compound; space group; case; method; result; lab value
ordered AlP₀.₄As₀.₆; I-4m2; -; B3PW91; computed band gap 2.6 eV; -
C40 TaSi₂; P6₄22; -; PET-OMat-S (machine-learned potential); energy of formation -0.5 eV per atom; formation enthalpy = -28 kcal/mol, or -0.405 eV/atom (298 K)
C₄H₁₂Br₄FeN; F-43m; -; SevenNet-l3i5+D3(BJ) (machine-learned potential); volume 14 Å³ per atom; -
Ni₂SiO₄ spinel; -; -; WC; largest spin moment on one atom 1.593 μB; Ni2SiO4 (Pnma): ordered moment = 2.03 μB (for Ni, 2 K, neutron powder diffraction)
pyrite-type SiP₂; Pa-3; -; DFT-PBEsol; bulk modulus 120 GPa; SiP2 (phase not stated): bulk modulus = 128.4 GPa (298 K)
InGa₂BSb₄; P-4m2; -; DFT-PBEsol; volume 27 Å³ per atom; -
Sr₄Ag₃Sn; Pmm2; under biaxial strain of +2% in the (001) plane; AM05; density of states within about 0.2 eV of the Fermi level 0.686 states/eV per atom; -
CuAl2AsSe2; I-4m2; on the lattice of CuAl2PSe2; DFT-r2SCAN; hole mass (harmonic mean over directions) 0.454 m_e; -
In₄SiO₈; C2/m; at a pressure of 12 GPa; mBJ; mean electron mass 0.33 electron masses; -
LiYBr₄; P2/m; -; HSE06+D3; volume 30 Å³ per atom; -
TiNi₅; P6₃/mmc; -; DFT-PBEsol; bulk modulus 213 GPa; -
MnRuZnGa; F-43m; up-up-down-down antiferromagnetic order; DFT (LDA); "density of states within about 0.4 eV of the Fermi level 0.828 states/eV per atom; largest spin moment on one atom 2.604 μB; energy relative to the parallel start 187.2 meV per Mn atom"; -
Co₃AgAl₄; P4/mmm; at a pressure of 6 GPa; DFT-PBEsol; volume 12 Å³ per atom; -
ScInB2O6; R-3; -; DFT-HSE06; "computed smallest direct gap 6.301 eV; hole mass (harmonic mean over directions) 1.495 m_e"; -
Ti₃VC₂P₂; P3m1; -; DFT-HSE06; density of states within about 0.4 eV of the Fermi level 0.337 states/eV per atom; -
SiGe₅; P2₁/m; -; MACE-MPA-0 (machine-learned potential); "shear modulus (Hill average) 43.66 GPa; Young's modulus (Hill average) 109.9 GPa; Poisson's ratio (Hill average) 0.259; Vickers hardness (empirical estimate) 6.592 GPa; longitudinal speed of sound in a polycrystal 5.311 km/s; transverse speed of sound in a polycrystal 3.029 km/s"; -